[HSE06 hybrid DFT] NaH3Se2O6 (space group P21/c): calculated least direct gap = 6.11 eV [experimental value: optical gap = 4.95 eV (α, single crystal, 293 K, optical absorption edge)]
[BEEF-vdW] kesterite Cu2ZnGeS4: lattice constant a = 5.406 Å, lattice constant c = 10.699 Å [experimental value: a = 5.342, c = 10.51 Å (X-ray diffraction)]